PtZrS4 in P2/m by PBE+D3(BJ) => average electron effective mass 0.45 m0
BiAlO3 in R-3 by PBE+D3(BJ) (remark: doubtful: the cell may not be fully relaxed) => volume 14.1 Å3/atom
Nb4C3Si in P6_3/mmc, under +3.6% shear between [0001] and [1-100] by DFT (PBEsol) => DOS near EF (about ±0.4 eV) 0.436 states/eV per atom, total energy per atom referenced to zero strain 10.30 meV/atom, shear stress 7.373 GPa
SnGeO2 in P4/nmm, biaxial ε∥ = -1.5%, (001) plane by HSE06@PBE => calculated Eg^dir 2.769 eV
Co9Fe2Mn in P4/mmm by PET-OMat-S (machine-learned potential) => Hill shear modulus 79.61 GPa, aggregate Young's modulus Y (VRH) 196.1 GPa, C11 174.2 GPa, C12 93.15 GPa, C13 94.75 GPa, C33 182.2 GPa
Ta5Ti2Ru7 in P4/mmm by DFT (PBE) => DOS near EF (about ±0.4 eV) 0.812 states/eV per atom
GaAl3P4 in P-43m by DFT (PBEsol) => ε(0) 11.1
MnIrBa2O6 in I4/mmm by r2SCAN meta-GGA => net magnetization 0.00 Bohr magnetons per atom
Al3In3LuMg in P-4m2 by DFT (PBE) (remark: doubtful: it includes the strain energy of another functional's geometry) => formation enthalpy -0.09 eV per atom
MoW2VSe8 in P-6m2 by DFT (PBE) => calculated band-gap energy 0.00 eV
AlTaTiC in P-6m2 by MACE-MPA-0 (machine-learned potential) => formation enthalpy -0.67 eV per atom
C, sheet by non-SCC DFTB+LJ (tight binding) => lowest optical-branch frequency at the BZ center (negative for an imaginary mode) 836.1 cm^-1
SiO2 in Imma, biaxial ε∥ = +0.8%, (100) plane by r2SCAN meta-GGA => calculated Eg^dir 6.155 eV; vs experiment: unstrained SiO2 (P42/mnm): optical gap 8.75 eV (single crystal, 290 K, optical absorption threshold)
TaPtS4 in P2/m by r2SCAN+rVV10 => DOS near EF (about ±0.2 eV) 0.529 states/eV per atom
HfZrNb2O8 in C222 by DFT (PBE) => D_calc 5.803 g/cc, average nearest-neighbor distance 2.059 angstrom, unit cell dimension a 5.676 angstrom, lattice parameter b 10.37 angstrom, unit cell dimension c 5.677 angstrom, mean distance d_avg of the 6 nearest atoms from the Nb site 2.062 angstrom
KAuBr2 in P-3m1 by optB88-vdW => calculated band-gap energy 0.91 eV
β-H2CoO2, biaxial ε∥ = +0.8%, (0001) plane by rev-vdW-DF2 => spin polarization around the Fermi energy -99.88 %, largest local magnetic moment (spin contribution) 2.613 μ_B, total energy per atom referenced to zero strain 0.647 meV/atom, mean in-plane stress σ∥ (positive = tensile) 1.280 GPa
PtNi7Ge7Si in Cm, +0.8% biaxial strain in the (001) plane by DFT (PBEsol) => distance from Ge to its farthest first-shell neighbor 2.830 angstrom, εzz (z normal to the (001) plane) -0.849 %
V2MgNa2O7 in P-42_1m by PBE+U => unit cell dimension a 8.406 angstrom, unit cell dimension c 5.224 angstrom
ZnSnTe2 in R3m by optB86b-vdW (remark: doubtful: the gap is so narrow that the bands may be inverted) => average electron effective mass 0.31 m0
TaHf2ScO8 in I-4, biaxial ε∥ = +2%, (001) plane by DFT (PBEsol) => average electron effective mass 1.70 m0
AlRuBi2O6 in P4/mmm by SevenNet-l3i5 (machine-learned potential) => volume 11.7 Å3/atom
Na6PBi in R-3m, biaxial ε∥ = +3.6%, (0001) plane by DFT (PBEsol) => εzz (z normal to the (0001) plane) -0.407 %
MnRuCl6, two-dimensional crystal by DFT (PBEsol) (remark: doubtful) => ionization potential (IP) 6.07 eV
VOCl in Pmmn, biaxial ε∥ = +1.5%, (001) plane by r2SCAN+D3(BJ) => net magnetization 0.67 Bohr magnetons per atom
GaAlAsSb in P3m1 by HSE06@PBE => calculated band-gap energy 0.74 eV
La2GeBr2 in R-3m by HSE06 hybrid DFT => calculated Eg^dir 0.763 eV
SnO2 in C2/c by HSE06 hybrid DFT => calculated Eg^dir 2.554 eV; vs experiment: SnO2 (P42/mnm): band gap 3.6 eV (bulk)
ScGaAl2N4 in P2/m by mBJ => average electron effective mass 0.61 m0
Ag5CuSn2 in Pm by DFT (PBEsol) => DOS near EF (about ±0.2 eV) 0.262 states/eV per atom
RuZrVN3 in P-6 by PET-OMat-S (machine-learned potential) => C44 74.86 GPa
NbTiSi2 in Immm, under uniaxial strain of -3.6% in the [010] direction, other dimensions fixed by DFT (PBEsol) => lowest optical-branch frequency at the BZ center (negative for an imaginary mode) 105.0 cm^-1